DFT results

| Crystal | Symmetry | System | experimental value | Method | Computed band gap [eV] |
|---|---|---|---|---|---|
| tetragonal lithium magnesium nitride (LiMgN) | P4/nmm | - | LiMgN (alloy, Fm-3m): band gap = 3.3 eV | HSE06 | 3.49 |
| monoclinic FeNiP$_4$ | P2/m | - | - | r²SCAN+rVV10 | 0.00 |
| wurtz-kesterite copper zinc silicon selenide | - | - | band gap = 2.22 eV (wurtz-kesterite, direct) | HSE06 with spin-orbit coupling | 1.99 |
| orthorhombic CsAgBr$_2$ | Cmcm | - | - | DD-RSH-CAM with spin-orbit coupling | 4.94 |
| monoclinic BaGaH$_5$ | P2$_1$ | - | - | r2SCAN | 2.37 |
| HfZrO4 | I-4m2 | - | - | HSE06 | 5.71 |
| CaMg5Sb2As2 | P-3m1 | - | - | r²SCAN+rVV10 | 1.20 |
| monoclinic indium monoselenide | C2/m | start: r²SCAN | InSe (phase not stated): band gap = 1.3 eV (300 K) | GW (G₀W₀@r²SCAN) | 1.72 |